DFT results

1. rutile SnO2 (space group P42/mnm): HSE06 (remark: of the electrons alone, at long wavelengths) refractive index 1.97, birefringence 0.0927 [observed: refractive index = 1.996 (tetragonal, at 589 nm), size of the birefringence = 0.096 (cassiterite, at 589 nm, mean value, natural mineral)]
2. linnaeite (Co<sub>3</sub>S<sub>4</sub>): HSE06+D3 (remark: in its own antiferromagnetic order) magnetic moment 0.00 μB/atom
3. ZnEu<sub>2</sub>Ge<sub>2</sub>OS<sub>6</sub> (space group P-42<sub>1</sub>m): r2SCAN0 lattice constant a 9.394 Å, lattice constant c 6.173 Å [observed: a = 9.397, c = 6.159 Å (powder XRD)]
4. WCoBa<sub>2</sub>O<sub>6</sub> (space group Fm-3m): PBEsol spin moment of Co 2.50 μB [observed: ordered moment = 2 μB (cubic double perovskite, rock-salt ordered, powder, for Co, 2 K, neutron diffraction)]
5. V<sub>2</sub>MnO<sub>4</sub> (space group Fd-3m): rev-vdW-DF2 lattice constant a 8.410 Å [observed: a = 8.52 Å (cubic spinel, 298 K)]
6. SnGa<sub>4</sub>Ba<sub>4</sub>Se<sub>12</sub> (space group P-42<sub>1</sub>c): rVV10 lattice constant a 13.878 Å, lattice constant c 6.547 Å [observed: a = 13.607, c = 6.51 Å (153 K, diffraction)]
7. NaAl11O17 (space group P63/mmc): r2SCANh lattice constant a 5.581 Å, lattice constant c 22.529 Å [observed: a = 5.59, c = 22.53 Å (beta alumina, nominal formula, Na-rich in practice)]
8. Ti<sub>4</sub>Sm<sub>2</sub>BaO<sub>12</sub> (space group Pm): PBE0 volume 12.1 Å³/atom
9. Rh (space group Fm-3m): r2SCAN+rVV10 isotropic shear modulus 169 GPa, isotropic Young's modulus 426 GPa, isotropic Poisson's ratio 0.259, elastic constant C11 464 GPa, elastic constant C12 211 GPa, elastic constant C13 211 GPa [observed: shear modulus = 150 GPa (fcc, 293 K), Young's modulus = 378.93 GPa (polycrystal, 298 K), Poisson's ratio = 0.26 (fcc, 293 K), C11 = 413 GPa (fcc, 300 K), C12 = 193.5 GPa (single crystal, 300 K)]
10. Nb: vdW-DF2 volume 19.3 Å³/atom [observed: volume = 18.56 Å³/atom (diffraction)]
11. ZrW2O8 (space group P213): r²SCAN volume 17.8 Å³/atom [observed: volume = 17.44 Å³/atom (diffraction)]
12. trirutile-type Ta<sub>2</sub>NiO<sub>6</sub>: PBE+U lattice constant a 4.787 Å, lattice constant c 9.189 Å [observed: a = 4.7, c = 9.1 Å (trirutile)]
13. W<sub>3</sub>Al<sub>2</sub>O<sub>12</sub> (space group Pbcn): PBE0 (remark: without LO-TO splitting) highest zone-center phonon 1081 cm-1
14. Pb5Ge3O11 (space group P3): optB88-vdW volume 17.4 Å³/atom [observed: volume = 16.76 Å³/atom (diffraction)]
15. Th3P4-type La<sub>3</sub>Se<sub>4</sub>: r²SCAN formation energy -2.30 eV/atom [observed: formation enthalpy = -1340 kJ/mol, or -1.984 eV/atom (298 K)]
16. Sn<sub>2</sub>Pd (space group I4<sub>1</sub>/acd): OFR2 formation energy -0.37 eV/atom [observed: formation enthalpy = -150 kJ/mol (at 300 K, by direct drop calorimetry)]